Mg4ZnSnSb2 in R3m | vdW-DF-cx | volume: 25 Å³/atom
spinel Fe₂NiS₄ | r2SCAN meta-GGA | largest atomic moment: 1.79 μB | magnetisation: 0.00 T | size of the spin polarisation at Fermi level: 0.0 % | lead of parallel spins over the best other order: -9 meV per magnetic atom
BeSrSiO₄ in P6₃, No. 173 | r2SCAN meta-GGA | density: 3.72 g/cm³ | energy above competing phases: 2 meV/atom | cohesive energy: 6.27 eV/atom
PbRbBr₃ in Cmcm, No. 63 | r2SCAN meta-GGA | electronic permittivity by r2SCAN: 3.86
Na₂Se in P4/nmm, No. 129 | r2SCAN+rVV10 | formation energy: -1.2 eV/atom; vs experiment: Na2Se (Fm-3m): formation enthalpy = -341.4 kJ/mol (298 K)
CrPtCs₄Se₄ in Pmmn, No. 59 | DFT (PBE) | formation energy: -0.9 eV/atom
AuKCl₃ in I4/mmm, No. 139 | r2SCAN+rVV10 | theoretical band gap: 0.2 eV
BeY₂SrO₅ in I4/mcm, No. 140 | DFT (PBE) | net magnetic moment: 0.0 μB/atom
CoO₂H in R3m, No. 160 | HSE06+D3 | net magnetic moment: 0.0 μB/atom
CoNi₂Se₂ in C2, No. 5 | r2SCAN meta-GGA | net magnetic moment: 0.0 μB/atom
LiHSO₄ in P1, No. 1 | GW (G₀W₀@r2SCAN) | theoretical band gap: 10.0 eV
Co2BeSi in Fm-3m | PBEsol, quasi-harmonic to first order | mean linear thermal expansion at 300 K by PBEsol: 8.8 10⁻⁶/K | mean linear thermal expansion from 300 to 1000 K by PBEsol: 10.3 10⁻⁶/K | mean Grüneisen parameter at 300 K by PBEsol: 1.73
MoCrO₄F₄ in Amm2, No. 38 | r2SCAN+rVV10 | volume: 13 Å³/atom
CrMn₅O₈ in C2/m, No. 12 | r2SCAN+U (remark: the magnetic order is undecided) | largest atomic moment: 4.00 μB | magnetisation: 0.00 T | lead of parallel spins over the best other order: -31 meV per magnetic atom
ZrGe₂O₆ in C2/m, No. 12 | HSE06 hybrid DFT | theoretical band gap: 5.6 eV
GaNi₂Li₄Ge₂ in P3m1, No. 156 | r2SCAN meta-GGA | net magnetic moment: 0.0 μB/atom
RhFeScGe in F4̄3m, No. 216, no spin | r2SCAN meta-GGA | density: 8.31 g/cm³ | cohesive energy: 4.99 eV/atom | states at Fermi level: 0.067 per eV per atom
RhIrTe4 in P-3m1 | r2SCAN meta-GGA | mass that the first step takes up as O2: 11.9 %
AlZnNaAs₂ in P3m1, No. 156 | r2SCAN meta-GGA | volume: 21 Å³/atom
VO in P2/c, No. 13 | r2SCAN+U | volume: 10 Å³/atom; vs experiment: VO (Fm-3m): volume = 8.74 Å³/atom (diffraction)
Y3Co8 in Im-3m | r2SCAN meta-GGA | formation energy: -0.1 eV/atom
VTi₂C₂ in C2/m, No. 12 | r2SCAN meta-GGA | density: 4.96 g/cm³ | energy above competing phases: 26 meV/atom | cohesive energy: 6.66 eV/atom | states at Fermi level: 0.36 per eV per atom
BiLa₂H₃ in P3̄m1, No. 164, element: La | r2SCAN meta-GGA | field gradient Vzz at La: -2.10 10²¹ V/m² | asymmetry η of the gradient at La: 0.00 | quadrupole coupling of ¹³⁹La: 10.45 MHz | frequency of ¹³⁹La's highest NQR line: 2.24 MHz
wurtzite LiBr | r2SCAN+rVV10 | volume: 24 Å³/atom; vs experiment: LiBr (Fm-3m): volume = 20.81 Å³/atom (diffraction)